First-principles data

With PBE+U, we obtain for Rb$_{2}$Fe$_{3}$GeF$_{12}$ (#12) a maximum spin magnetic moment on a single atom of 3.780 Bohr magnetons. With r2SCAN, we obtain for Li$_{4}$Cu$_{2}$Mn$_{2}$O$_{7}$ (lithium copper manganese oxide) (#12) a maximum spin magnetic moment on a single atom of 3.570 Bohr magnetons. In the lab, unstrained NiBr2 (R-3m) shows an ordered moment of 2 μB (for Ni). Calculations on NiBr$_{2}$ (nickel bromide) (#166) ((0001)-plane biaxial strain: +0.8%) with vdW-DF-C09 yield a maximum spin magnetic moment on a single atom of 1.359 Bohr magnetons, a total energy per atom referenced to zero strain of 1.010 meV/atom and an average in-plane stress (tensile positive) of 0.848 GPa. With r2SCAN, we obtain for KZnVF$_{7}$ (potassium zinc vanadium fluoride) (#63) a maximum spin magnetic moment on a single atom of 1.000 Bohr magnetons.